First-principles data

formula, space group, system, theory, remark, result, measured
tetragonal In1 Ir2 Mo1, #123, -, DFT (r2SCAN), -, real part of the dielectric function at 633 nm -1.5; imaginary part of the dielectric constant at a wavelength of 633 nm 26, -
hexagonal Co1 Ru2 Sc3 Sn3, #189, 119Sn Mössbauer spectroscopy, DFT (r2SCAN), -, "δ_IS (Sn, rel. to CaSnO3 or SnO2) 1.67 mm/s; Mössbauer quadrupole splitting of tin -1.07 mm/s; main component V_zz of the EFG tensor at Sn 12.8 ×10²¹ V/m²; Sn quadrupolar asymmetry parameter η_Q 0.16", -
La2Pd6Ge, R-3m, -, DFT (r2SCAN), -, L* (CIELAB colour) 76; color coordinate a* -3; CIE 1976 b* coordinate 2; C* 3, -
cubic palladium ditelluride, #205, -, DFT (r2SCAN), "metallic, and in good metals electrons carry most of the heat", "Pugh ratio (K/G) 3.15; v_l 3.65 km s⁻¹; transverse sound velocity 1.72 km s⁻¹; v_m 1.94 km s⁻¹; Θ_D 198 K; κ_ph,min 0.47 W/(m·K)", "PdTe2 (trigonal CdI2 type, P-3m1): Debye temperature = 202 K (single crystal, calorimetric, thermal relaxation calorimetry)"
brownmillerite Sr2Co2O5, #46, -, r2SCAN+U, -, unscreened intraband plasma energy 1.47 eV; lowest principal unscreened plasma frequency 0.26 eV; lowest plasmon frequency 0.69 eV; transparency window width above the plasmon energy 0.04 eV; fraction of incident sunlight absorbed by an opaque specimen 81 %; light transmittance τ_v of a 10 nm layer 72 %, -
monoclinic Co2 Np1 Rb2 S4, #12, -, hybrid DFT (HSE06), -, theoretical E_gap 0.00 eV, -
orthorhombic Al2 Au1 Ti3, #65, -, DFT (r2SCAN), -, net spin moment 0.00 μ_B/atom, -
orthorhombic Ir6 Ni1 V1, #69, -, DFT (r2SCAN), -, "abs. cross section per particle volume (small sphere in water, 400–700 nm) 7.4 μm²/μm³; abs. cross section per particle volume (small sphere in water, 700–1350 nm) 2.1 μm²/μm³", -
rhombohedral Cu3 F12 Ni1 Rb2, #166, -, r2SCAN+U, -, magnetization 0.015 T; spin polarization at the Fermi level -52 %, -
monoclinic Cl2 Cu2 I1 K1, #11, -, r2SCAN+rVV10, -, conduction-band effective mass 0.43 m0, -
tetragonal Mg1 Mn1 O6 U1, #102, -, r2SCAN+U, -, O 2p PDOS per atom integrated over occupied states 4.8; occupied O 2p band center relative to the valence band maximum -2.51 eV, -
triclinic C16H10Cu3N7S3, #1, -, r2SCAN+rVV10, -, modulus of elasticity in shear 7.4 GPa; Young's modulus E 19.2 GPa; Poisson's ratio 0.31; theoretical density 2.08 g cm⁻³; B 14.2 GPa; universal anisotropy index A^U 1.8, -